Computed values

Compound & Space group & Case & Theory & Remark & Result & lab value \\
\hline
Hf2Se6Ti & P-3m1 & - & rev-vdW-DF2 & - & D(E) averaged from about 0.2 eV below to about 0.2 eV above E_F 0.157 states/eV per atom & - \\
C11b CuHf2 & - & -1.6% biaxial strain in the (001) plane & r2SCAN+SOC & - & D(E) averaged from about 0.2 eV below to about 0.2 eV above E_F 0.449 states/eV per atom; Fermi velocity averaged over the Fermi surface 4.003 10⁵ m/s & - \\
Al3InPd2 & Fmm2 & +2% biaxial strain in the (100) plane & WC & - & D(E) averaged from about 0.2 eV below to about 0.2 eV above E_F 0.404 states/eV per atom & - \\
BaMn2Sb2 & I4/mmm & - & GGA-PBEsol & not the ground state & D(E) averaged from about 0.2 eV below to about 0.2 eV above E_F 0.878 states/eV per atom; spin polarization ratio near the Fermi energy -41.44 %; highest spin moment of any atom 3.381 μB & ordered moment = 3.83 μB (tetragonal ThCr2Si2-type, single crystal, for Mn, 6 K, single-crystal neutron diffraction) \\
Hg3SeTe2 & P-3m1 & on the lattice of Cd3SeTe2 & GGA-PBEsol & - & D(E) averaged from about 0.2 eV below to about 0.2 eV above E_F 0.507 states/eV per atom & - \\
AlCoNiPt & Pmmm & - & GGA-PBEsol & - & D(E) averaged from about 0.2 eV below to about 0.2 eV above E_F 1.005 states/eV per atom; Fermi velocity averaged over the Fermi surface 2.323 10⁵ m/s; spin polarization ratio near the Fermi energy -65.13 %; highest spin moment of any atom 1.341 μB & - \\
rock-salt tin antimonide & Fm-3m & -0.5% uniaxial strain along [001] & LDA & - & D(E) averaged from about 0.2 eV below to about 0.2 eV above E_F 0.431 states/eV per atom; Fermi velocity averaged over the Fermi surface 13.81 10⁵ m/s; strain-induced change in total energy 0.430 meV/atom; uniaxial tensile stress (negative in compression) -0.783 GPa & - \\
Al3Co2Sm & P6/mmm & +1.5% biaxial strain in the (0001) plane & WC & doubtful & D(E) averaged from about 0.2 eV below to about 0.2 eV above E_F 2.281 states/eV per atom & - \\